First-principles data

Within PBEsol, LaTiAl2O6 (Imm2) (on the lattice of LaYAl2O6) is found to have a magnetic moment of 0.1 μB per atom.
tetragonal Al$_2$AsGaN$_4$ (No. 111) was studied in PBEsol, where its density equals 4.470 g/cm³, its mean distance to the nearest neighbour equals 1.943 Å, its lattice constant a equals 4.545 Å, its lattice constant c equals 4.580 Å and its mean distance from the As site to its 4 nearest neighbours equals 2.111 Å.
As measured, Cl6Rb2Sn (Fm-3m) has a volume of 28.94 Å³/atom (diffraction). Within PBE, vacancy-ordered double perovskite Cl$_6$Rb$_2$Sn is found to have a volume of 31 Å³ per atom.
A sheet of GeSc2SeTe3 was studied in MACE-MPA-0 (machine-learned potential), where its mean in-plane Young's modulus of the sheet equals 88.29 N/m.